Computed values

| formula | symmetry | system | theory | remark | result | observed |
|---|---|---|---|---|---|---|
| R-3 BaSnF6(10-10) on Pnna GeAsSe(001) | - | - | r2SCAN+rVV10 | - | work of separation W_sep 0.176 J/m²; minimum atom–atom distance between film and substrate 2.99 Å; interfacial dipole shift 0.0658 eV | - |
| W6RuC7 | P-6m2 | - | r2SCAN meta-GGA | - | ρ_calc 14.79 g cm⁻³; signed distance to the hull of all other phases (positive above) 112 meV atom⁻¹; cohesive energy of the solid 7.71 eV per atom; density of states at the Fermi level 0.22 per eV per atom | - |
| hexagonal Re2Sc | P6_3/mmc, hexagonal | - | r2SCAN meta-GGA | - | mean atomic volume 17 Å³/atom | volume 17.23 Å³/atom (diffraction) |
| Lu2Hf4Ga3N3 | Cmcm | (010) surface | r2SCAN meta-GGA | - | specific surface energy 1.6 J/m² | - |
| LaAlO3(10-14) (R-3c) on a SrTiO3(110) (Pm-3m) substrate | - | - | r2SCAN+rVV10 | - | work of separation W_sep 3.46 J/m²; minimum atom–atom distance between film and substrate 1.90 Å; interfacial dipole shift 0.0289 eV | - |
| P63/mcm Sc5Si3(0001) on I4/mmm WSi2(110) | - | - | r2SCAN+rVV10 | - | work of separation W_sep 2.96 J/m²; minimum atom–atom distance between film and substrate 2.56 Å; CPD -0.0921 eV | - |
| BaTiO3(010) (Amm2) on a TaBO4(100) (I4_1/amd) substrate | - | - | r2SCAN+rVV10 | - | work of separation W_sep 2.00 J/m²; minimum atom–atom distance between film and substrate 2.02 Å; interfacial dipole shift -2.33 eV | - |
| trigonal Al3CuNi | P3m1, trigonal | - | r2SCAN meta-GGA | - | ρ_calc 4.82 g cm⁻³; signed distance to the hull of all other phases (positive above) -10 meV atom⁻¹; cohesive energy of the solid 4.32 eV per atom; density of states at the Fermi level 0.19 per eV per atom | - |
| Cd0.9375Zn0.0625Te/Mg0.1875Cd0.8125Te heterojunction on a (001) CdTe substrate | - | - | HSE06 + spin-orbit coupling | - | CBO (Mg0.1875Cd0.8125Te − Cd0.9375Zn0.0625Te) 0.152 eV; VBO (Cd0.9375Zn0.0625Te − Mg0.1875Cd0.8125Te) 0.135 eV; theoretical bandgap of Cd0.9375Zn0.0625Te 1.27 eV; theoretical bandgap of Mg0.1875Cd0.8125Te 1.55 eV | - |
| CaGeN2(110) (I-42d) with a Li2S(111) (Fm-3m) overlayer | - | - | r2SCAN+rVV10 with HSE06 band edges | - | VBO (Li2S − CaGeN2) -0.222 eV; CBO (Li2S − CaGeN2) 0.0930 eV | - |
| cubic Co2ZnO4 | Fd-3m, cubic | partner: Pd(001) | r2SCAN meta-GGA | - | adhesion work on the Pd(001) surface (r2SCAN meta-GGA) 1.68 J/m² | - |
| GaSb(100) (F-43m) on a P(010) (Cmce) substrate | - | - | r2SCAN+rVV10 | - | work of separation W_sep 0.390 J/m²; minimum atom–atom distance between film and substrate 2.74 Å; interfacial dipole shift 0.0385 eV | - |
| orthorhombic In2BrCl | Pmc2_1, orthorhombic | - | HSE06 with spin-orbit coupling where it matters, averaged at 300 K | - | ⟨m_h*⟩ (HSE06) 0.55 m_e | - |
| TiNbB2 | Amm2 | - | r2SCAN meta-GGA | - | ρ_calc 6.13 g cm⁻³; signed distance to the hull of all other phases (positive above) -1 meV atom⁻¹; cohesive energy of the solid 6.75 eV per atom; density of states at the Fermi level 0.40 per eV per atom | - |
| TaRu(110) (P4/mmm) on a BN(0001) (P6_3/mmc) substrate | - | - | r2SCAN+rVV10 | - | minimum atom–atom distance between film and substrate 2.23 Å; interfacial dipole shift 1.55 eV | - |
| Ir(001) bonded to SnO2-terminated BaSnO3(001) (cubic perovskite structure) | - | - | r2SCAN+rVV10 | this method failed a lab check: a work of adhesion's change between two substrates | work of separation W_sep 2.33 J/m²; work of adhesion W_ad (at most 2γ_metal) 2.33 J/m²; Young–Dupré contact angle 110 ° | - |
| V2O5(001) (P2_1/m) on an Al2TiO5(010) (Cmcm) substrate | - | - | r2SCAN+rVV10 | - | work of separation W_sep 0.247 J/m²; minimum atom–atom distance between film and substrate 2.05 Å; interfacial dipole shift -0.681 eV | - |
| TmAu(110) (Pm-3m) on a BaSnO3(110) (Pm-3m) substrate | - | - | r2SCAN+rVV10 | this method failed a lab check: work of separation | work of separation W_sep 3.12 J/m² | - |
| LaReN2 | P4/mmm | partner: MgO(001), face: (0 0 1) | a learned potential, on a structure that it relaxed and DFT didn't | - | work of adhesion W_ad with MgO(001) from a machine-learning potential (structure relaxed with that potential, not DFT) 0.42 J/m² | - |
| Fm-3m LiCl(100) on I-42m Ag2ZnSnS4(001), fit 2 | - | - | r2SCAN+rVV10 with HSE06 band edges | - | VBO (LiCl − Ag2ZnSnS4) -2.92 eV; CBO (LiCl − Ag2ZnSnS4) 3.65 eV | - |
| MgTi2O5(001) (Cmcm) on an InF3(01-12) (R-3c) substrate | - | - | r2SCAN+rVV10 | - | minimum atom–atom distance between film and substrate 1.96 Å; interfacial dipole shift -3.99 eV | - |
| PtCoO2(11-20) (R-3m) on a GaN(10-10) (P6_3mc) substrate, lattice match 3 | - | - | r2SCAN+rVV10 | - | minimum atom–atom distance between film and substrate 1.87 Å; interfacial dipole shift -0.268 eV | - |
| HfOS | P213 | partner: Ag(001) | r2SCAN+rVV10 | - | W_ad on Ag(001) (r²SCAN+rVV10) 0.73 J/m²; adhesion-to-cohesion ratio for contact with silver (001) at the r²SCAN-rVV10 level 0.29 | - |
| tetragonal Ti2Ga2O7 | I4/m, tetragonal | - | r2SCAN meta-GGA | - | ρ_calc 4.65 g cm⁻³; signed distance to the hull of all other phases (positive above) 12 meV atom⁻¹; cohesive energy of the solid 5.93 eV per atom | - |
| NaBr(100) (Fm-3m) on a GaN(110) (F-43m) substrate | - | - | r2SCAN+rVV10 | - | work of separation W_sep 0.377 J/m²; minimum atom–atom distance between film and substrate 2.50 Å; interfacial dipole shift -0.557 eV | - |
| HfO2(100) (Pca2_1) with a SrF2(111) (Fm-3m) overlayer | - | - | r2SCAN+rVV10 with HSE06 band edges | - | VBO (SrF2 − HfO2) -2.32 eV; CBO (SrF2 − HfO2) 0.713 eV | - |
| Sr on BeTe(110) | - | - | r2SCAN meta-GGA | - | areal energy density of the interface -2.32 J/m² | - |
| hexagonal Ir3ErB2 | P6/mmm, hexagonal | - | r2SCAN meta-GGA | - | bulk modulus B 269 GPa | - |
| 4H SiC(10-10) on Pmc21 AlGaN2(010) [wurtzite (10-10)] | - | - | r2SCAN+rVV10 | - | work of separation W_sep 2.58 J/m²; minimum atom–atom distance between film and substrate 1.59 Å; interfacial dipole shift 0.701 eV | - |
| Im-3m Fe(111) on P63mc CdBr2(0001) [4H polytype] | - | - | r2SCAN+rVV10 | this method failed a lab check: work of separation | work of separation W_sep 0.605 J/m² | - |
| HfO2 covered by Pt3Be | - | - | r2SCAN meta-GGA | a learned potential made the glass; this method failed a lab check: effective work function on HfO₂ | EWF 4.81 eV | - |
| β-Ga2O3/β-Ga1.25Al0.75O3 heterojunction on a (−201) β-Ga2O3 substrate | - | - | a dielectric-dependent hybrid + spin-orbit coupling | this method failed a lab check: barrier for holes | VBO (β-Ga2O3 − β-Ga1.25Al0.75O3) 0.0873 eV | - |